Computed values

When the (11-20) surface of WMoC in P3m1 (7.6 Å film) is calculated with DFT-PBEsol, the E_vac − EF is 4.21 eV.
When the (010) surface of ZrTiN2 in Pmmn (thickness t = 8.9 Å) is calculated with DFT-PBE, the E_vac − EF is 2.43 eV.
We ran DFT-PBEsol on a (10-10) film of MnNbAs2 (about 9 Å thick, with Sn for the outermost As) and found that its E_vac − EF is 4.58 eV.
We ran revPBE on the (111) surface of fluorite-type cobalt disilicide in Fm-3m (thickness t = 9.2 Å) and found that its E_vac − EF is 5.08 eV. Experiment gives CoSi2 (Fm-3m) a work function of 4.77 eV (photoemission in ultrahigh vacuum).
We ran RPBE on the (100) surface of HfCoNiSi2 in I-4m2 (5.6 Å film) and found that its E_vac − EF is 4.22 eV.
We ran DFT-PBEsol on the (10-10) surface of dimanganese phosphide (Mn2P) in P-62m (thickness t = 20.8 Å) and found that its E_vac − EF is 4.42 eV.
When an atomically thin sheet of 2H-tantalum disulphide (1-layer-thick film) is calculated with PBE+D3(BJ), the E_vac − EF is 5.91 eV. In the lab, TaS2 (P63/mmc) shows a work function of 5.6 eV.
When a (10-10) surface slab of KSnAs (t ≈ 7 Å, outermost As atoms replaced with Bi) is calculated with DFT (r2SCAN), the E_vac − EF is 3.18 eV.
When the (101) surface of CoNiSi4 in P4/mmm (12.3 Å film) is calculated with DFT-PBEsol, the E_vac − EF is 4.94 eV.
When the (11-20) surface of CoPtCu in P3m1 (thickness t = 4.0 Å) is calculated with DFT-PBEsol, the E_vac − EF is 4.95 eV.
When a (110) surface slab of nickel monoaluminide (NiAl) (t ≈ 12 Å, outermost Al atoms replaced with Pt) is calculated with DFT-PBE, the E_vac − EF is 5.14 eV.
When Bi(Te) (next to 3 In and 3 Sb) in a sheet of InSbTe3 (site fraction 1/12) is calculated with DFT (r2SCAN), the E_vac − EF is 5.11 eV.
We ran DFT (r2SCAN) on a (10-11) surface slab of dititanium monoxide (Ti2O) (t ≈ 11 Å, outermost Ti atoms replaced with Ag) and found that its E_vac − EF is 4.26 eV.
We ran optB86b-vdW on the (001) surface of CoNiSi2 in P21 (thickness t = 8.9 Å) and found that its E_vac − EF is 4.86 eV.
When the (100) surface of MoGeSi in I4mm (thickness t = 9.8 Å) is calculated with DFT-PBEsol, the E_vac − EF is 4.75 eV.
When the (110) surface of calcium boride (CaB6) in Pm-3m (thickness t = 14.7 Å) is calculated with rSCAN, the E_vac − EF is 5.24 eV. Experiment gives CaB6 (Pm-3m) a work function of 2.86 eV (thermionic emitter).
We ran DFT (r2SCAN) on the (10-10) surface of HfTa2O6 in P-3m1 (thickness t = 9.4 Å) and found that its E_vac − EF is 4.16 eV.
We ran RPBE on the (11-20) surface of aluminium diboride (AlB2) in P6/mmm (thickness t = 12.0 Å) and found that its E_vac − EF is 4.61 eV.
When the (10-10) surface of alpha-scandium (thickness t = 11.5 Å) is calculated with DFT-PBEsol, the E_vac − EF is 3.57 eV. Experiment gives Sc (P63/mmc) a work function of 3.5 eV.
When the (010) surface of Ta2AsP in Imm2 (6.8 Å film) is calculated with DFT-PBEsol, the E_vac − EF is 4.83 eV.
We ran PW91 on the (101) surface of copper monoxide (CuO) in P42/mmc (thickness t = 5.1 Å) and found that its E_vac − EF is 5.70 eV. As measured, CuO (tenorite, C2/c) has a work function of 5.3 eV.
We ran DFT (r2SCAN) on the (110) surface of nickel monosilicide (NiSi) in Pmmn (thickness t = 4.4 Å) and found that its E_vac − EF is 5.02 eV. As measured, NiSi (Pnma) has a work function of 4.7 eV.
When the (001) surface of C49 zirconium disilicide (thickness t = 5.5 Å) is calculated with r2SCAN+rVV10, the E_vac − EF is 4.34 eV. Measurements on ZrSi2 (Cmcm) find a work function of 3.95 eV.
We ran DFT-PBEsol on the (10-10) surface of PtPdSi in P-62m (thickness t = 5.6 Å) and found that its E_vac − EF is 4.97 eV.
When the (110) surface of B2 CoTi in Pm-3m (thickness t = 6.3 Å) is calculated with DFT-PBE, the E_vac − EF is 4.17 eV.
When the (10-10) surface of hafnium monosilicide (HfSi) in P63/mmc (thickness t = 12.9 Å) is calculated with DFT-PBEsol, the E_vac − EF is 4.55 eV.
We ran DFT (r2SCAN) on the (11-20) surface of AgAl3 in P-6m2 (thickness t = 10.1 Å) and found that its E_vac − EF is 4.17 eV.
We ran DFT-PBEsol on the (11-20) surface of CoCu in P-6m2 (thickness t = 3.7 Å) and found that its E_vac − EF is 4.60 eV.
We ran DFT (LDA) on the (010) surface of InAl5 in C2/m (thickness t = 9.1 Å) and found that its E_vac − EF is 4.02 eV.
When the (11-20) surface of HfTaSi2 in R-3m (5.5 Å film) is calculated with DFT-PBE, the E_vac − EF is 4.36 eV.
When an atomically thin sheet of Nb2S3Te in Pmn21 (4-layer-thick film) is calculated with DFT-PBEsol (remark: doubtful), the E_vac − EF is 5.83 eV.
When the (100) surface of LaRhO3 in Pnma (11.4 Å film) is calculated with DFT (LDA), the E_vac − EF is 4.38 eV.